DFT results

RbZn4P3 in P4/mmm
functional: LAK
theoretical direct band gap: 0.78 eV

orthorhombic strontium tin oxide in Pnma
functional: r²SCANh
volume per atom: 13.1 Å³/atom
experiment: volume = 13.07 Å³/atom (diffraction)

K2Te7 in P-1, spin-paired calculation
functional: r²SCAN+rVV10
ΔHf: -0.45 eV per atom

NiMnCr2O6 in R3
functional: PBE
ΔHf: -1.64 eV per atom

LaTaO6Te in Cmc21, spin-paired calculation
functional: PBE
density ρ: 7.09 g/cc
cohesive energy per atom: 6.20 eV per atom

CrCl in I-4m2
functional: r2SCAN
largest site-resolved magnetic moment: 3.86 μB
μ0M: 0.00 T
energy advantage of parallel spin alignment over the best alternative arrangement: -202 meV per magnetic atom

SnTi8 in Cmcm
functional: PBE
ΔHf: -0.12 eV per atom

Pb2SeS in R-3m
functional: r²SCAN+rVV10
density ρ: 7.91 g/cc
decomposition energy (negative if stable): 5 meV atom⁻¹
cohesive energy per atom: 3.66 eV per atom

PtFe3C in Pm-3m
functional: r2SCAN
ΔHf: 0.02 eV per atom

CdCs2IBr3 in P21/m
functional: r2SCAN
density ρ: 4.00 g/cc
decomposition energy (negative if stable): 2 meV atom⁻¹
cohesive energy per atom: 2.68 eV per atom

NiCo3N in Pm-3m
functional: PBE
density ρ: 8.06 g/cc
decomposition energy (negative if stable): 80 meV atom⁻¹
cohesive energy per atom: 4.96 eV per atom
density of states at the Fermi level: 1.18 per eV per atom

lithium nitridoferrate(III) in Ibam
functional: PBEsol
largest site-resolved magnetic moment: 2.11 μB
μ0M: 0.00 T
energy advantage of parallel spin alignment over the best alternative arrangement: -219 meV per magnetic atom

FeBeF5 in Cmc21
functional: r²SCAN+U
magnetization M: 0.00 μ_B/atom

U2ONS2 in P-4m2, compare: mixture
functional: PBE
band-gap energy calculated with the Perdew–Burke–Ernzerhof functional: 0.00 eV

LiNa5O2S in P4/mmm
functional: r²SCANh
volume per atom: 18.2 Å³/atom

caesium copper trichloride in I4/mmm
functional: r²SCAN+rVV10
density ρ: 4.00 g/cc
cohesive energy per atom: 3.24 eV per atom